DFT results

When Sb2Se2Te [R-3m] ((0001)-plane biaxial strain: +1%) is calculated with DFT (PBE) (remark: doubtful: the gap is so narrow that the bands may be crossed or inverted), the theoretical smallest direct gap is 0.115 eV.
We ran DFT (PBEsol) on ordered SiS0.5Se1.5 [C2] (lattice fixed to that of Ge2SSe3) and found that its electron effective mass is 0.50 m_e.
We ran PET-OMAD-S (machine-learned potential) on GaIn6Sb7 [R3m] ((0001)-plane biaxial strain: +0.8%) and found that its energy relative to the unstrained cell is 1.160 meV/atom and its mean in-plane stress, positive in tension is 0.699 GPa.
When Cd6S3Se2Te [Cm] (under uniaxial strain of -0.5% in the [100] direction) is calculated with Stillinger-Weber (force field), the energy relative to the unstrained cell is 0.168 meV/atom and the uniaxial stress, positive in tension is -0.415 GPa.
We ran HSE06@PBE on IPZn2 [R3m] (1.5 GPa) and found that its theoretical smallest direct gap is 1.894 eV.
We ran DFT (PBE) on Ca5CdO6 [Cm] and found that its electron effective mass is 0.43 m_e.
We ran hybrid DFT (HSE06) on GeHfO6Sr2 [Fm-3m] and found that its theoretical smallest direct gap is 5.912 eV.
When Fe2NO5 [I41/amd] is calculated with CHGNet 0.3.0 (machine-learned potential), the lowest optical phonon at the zone centre (negative if imaginary) is -108.9 cm⁻¹.
We ran MACE-MPA-0 (machine-learned potential) on VO (vanadium monoxide) [I4/mmm] and found that its volume is 11.0 Å³/atom. As measured, VO (Fm-3m) has a volume of 8.57 Å³/atom (diffraction).
When Pd (palladium) ((110)-plane biaxial strain: -2%) is calculated with DFT (r2SCAN), the theoretical band gap is 0.00 eV. Experiment gives unstrained Pd (Fm-3m) a band gap of 0 eV (a metal, no gap).
When an atomically thin sheet of BiS3Sb is calculated with hybrid DFT (HSE06), the ionization potential is 6.23 eV.
We ran DFT (PBE) on Ni5SiZn4 [P4/mmm] and found that its volume is 12.0 Å³/atom.
When Ni2Pd [Immm] ((010)-plane biaxial strain: -2%) is calculated with DFT (PBEsol), the lattice constant a is 2.553 Å, the lattice constant b is 3.620 Å, the lattice constant c is 7.621 Å, the density is 10.55 g/cm³, the mean distance to the nearest neighbour is 2.510 Å and the shortest distance from Pd to its first shell of neighbours is 2.510 Å.
When O6Si5 [P21/c] is calculated with rev-vdW-DF2, the volume is 10.3 Å³/atom.
When ordered In0.5Al0.5P0.5As0.5 [R3m] (shear strain of +2.25% between the [1-100] and [0001] directions) is calculated with GFN1-xTB (tight binding) (remark: without LO-TO splitting), the highest zone-center phonon is 387 cm-1.
We ran DFT (LDA) on GeSiVZr [Pmm2] and found that its volume is 15.6 Å³/atom.
We ran PET-OMat-S (machine-learned potential) on IrRu3 [Pm-3m] and found that its formation energy is 0.03 eV/atom.
We ran rVV10 on alpha-tin monosulfide ((100)-plane biaxial strain: +2.4%) and found that its longest distance from Sn to its first shell of neighbours is 2.724 Å and its strain normal to the (100) plane is -1.524 %.
We ran RPBE on MgCdSnGeO6 [R3] (-1% uniaxial strain along [1-100]) and found that its hole mass (harmonic mean over directions) is 1.929 m_e.
When Sb2O3 (antimony trioxide) [Fdd2] (lattice fixed to that of Au2O3) is calculated with revTPSS, the theoretical band gap is 0.89 eV. Experiment gives unstrained Sb2O3 (Fd-3m) an optical gap of 4.0 eV (roughly, for indirect transitions, at an unstated temperature, by optical measurements).
When Ge6SiSn5 [P31m] ((0001)-plane biaxial strain: +2%) is calculated with PET-OMat-S (machine-learned potential), the volume is 29.4 Å³/atom.
We ran SevenNet-0 (machine-learned potential) on cubic BaZrO3 [Pm-3m] and found that its volume is 15.4 Å³/atom. In experiments on it, the volume is 14.73 Å³/atom (diffraction).
We ran SevenNet-0 (machine-learned potential) on CuO2Zn [P3m1] (shear strain of +3.38% between the [1-100] and [0001] directions) and found that its energy relative to the unstrained cell is 0.937 meV/atom and its shear stress is 0.747 GPa.
We ran DFT (LDA) on half-Heusler FeSbTa and found that its lowest optical phonon at the zone centre (negative if imaginary) is 186.2 cm⁻¹.